Simulation summary

With RS-DDH, we obtain for ordered Mg0.25Cd0.75HfN2 (space group C2) (cell parameters taken from MgZn3Hf4N8) a calculated band gap of 3.17 eV.
Calculations on Al4 As1 Bi5 Ga2 (space group P3m1) with DFT (r2SCAN) yield a calculated band gap of 0.00 eV.
With DFT (LDA), we obtain for Au2Pb3 (space group P63/mmc) (+0.5% biaxial strain in the (0001) plane) a calculated band gap of 0.00 eV.
With hybrid DFT (HSE06), we obtain for chalcopyrite ZnGeP2 (-1.5% equibiaxial strain in (110), other strain components zero) a calculated band gap of 1.90 eV. In experiments on unstrained ZnGeP2 (I-42d), the band gap is 2.0 eV (single crystal, absorption edge and electroreflectance).
With DFT (r2SCAN), we obtain for Co3 Ir1 Ni1 (space group Imm2) (+2% isotropic strain within the (010) plane) a calculated band gap of 0.00 eV.
With r2SCAN+rVV10, we obtain for Pt1 Sn1 Te6 Ti1 (space group Cm) (-3.6% equibiaxial strain in (010), other strain components zero) a calculated band gap of 0.00 eV.
Calculations on Al2 Ir3 Mo1 (space group P4/mmm) with hybrid DFT (HSE06) yield a calculated band gap of 0.00 eV.
With DFT (r2SCAN), we obtain for ordered PbS0.5Te0.5 (space group Cm) a calculated band gap of 0.99 eV.
Calculations on Fe5Pt4Ni (space group P4/mmm) with HSEsol yield a calculated band gap of 0.00 eV.
With HSEsol, we obtain for C2 Cr3 Ga1 (space group P6_3/mmc) (+1% [11-20] uniaxial strain) a calculated band gap of 0.00 eV.
With PBEsol+DMFT, we obtain for CrFCl2 (space group Immm) a calculated band gap of 2.21 eV.
Calculations on Cr2Te2BrI (space group Pmm2) (no spin) with HSE03 yield a calculated band gap of 0.00 eV.
With hybrid DFT (HSE06), we obtain for ordered Zn2Sn0.5Ge0.5O4 (space group C2/m) a calculated band gap of 2.96 eV.
With DFT (PBEsol), we obtain for Cd2 Mg1 S6 Zn3 (space group P3m1) (+1% isotropic strain within the (11-20) plane) a calculated band gap of 1.31 eV.
With DFT (PBEsol), we obtain for V3CoN2 (space group P63/mmc) a calculated band gap of 0.00 eV.
With DFT (LDA), we obtain for Mn2Ga3 (space group P4/m) (no spin) a calculated band gap of 0.00 eV.
Calculations on Cd4 Pb1 S3 Se2 (space group I4mm) with hybrid DFT (HSE06) yield a calculated band gap of 0.00 eV.
With DD-r2SCANH, we obtain for Ge2 Hf1 O8 Si1 (space group Pmmm) (cell parameters taken from Ge2TiSiO8) a calculated band gap of 4.76 eV.
With hybrid DFT (HSE06), we obtain for ordered Cd0.25Mg0.75S (space group I-42m) a calculated band gap of 3.83 eV.
Calculations on Hg2Be4Se3Te3 (space group P3m1) with DFT (LDA) yield a calculated band gap of 0.00 eV.
With revTPSS, we obtain for S1 Se1 Sn6 Te4 (space group P-3m1) a calculated band gap of 0.00 eV.
Calculations on Cd1 Pb4 Se3 Te2 (space group Cm) with DFT (LDA) yield a calculated band gap of 0.40 eV.
Calculations on ordered RuSi0.5Ge0.5 (space group P2_1) (cell parameters taken from Fe2SiGe) with hybrid DFT (HSE06) yield a calculated band gap of 0.59 eV. In experiments on unstrained RuSi0.5Ge0.5 (alloy, P213), the band gap is 0.2 eV (electrical transport).
Calculations on Gd2 Mn2 O7 (space group C2/m) (-3.6% [100] uniaxial strain) with DFT (PBEsol) yield a calculated band gap of 0.00 eV.
Calculations on C1 F1 Sr1 (space group C2/m) with hybrid DFT (HSE06) yield a calculated band gap of 5.02 eV.
Calculations on C4H5BrN2O (space group P-1) with HSE06+D3(BJ) yield a calculated band gap of 5.12 eV.
Calculations on Au1 Cl3 (space group P2_1/c) with B1WC yield a calculated band gap of 2.34 eV.
Calculations on Be3N2 (space group P63/mmc) (+1.5% biaxial strain in the (0001) plane) with DD-r2SCANH yield a calculated band gap of 5.57 eV. In experiments on Be3N2 (Ia-3), the band gap is 3.8 eV (film, ellipsometry).
With hybrid DFT (HSE06), we obtain for RbCrS2O8 (space group P-3) a calculated band gap of 5.01 eV.
With hybrid DFT (HSE06), we obtain for Ba2CrNbO6 (space group Fm-3m) (+1.6% uniaxial strain along [111], other dimensions held) (remark: not the ground state) a calculated band gap of 3.32 eV.
With MVS, we obtain for Cd1 Co1 Mn2 (space group F-43m) (remark: not the ground state) a calculated band gap of 0.00 eV.
Calculations on Mo1 Zn1 (space group I4/mmm) (-2% isotropic strain within the (100) plane) with DFT (r2SCAN) yield a calculated band gap of 0.00 eV.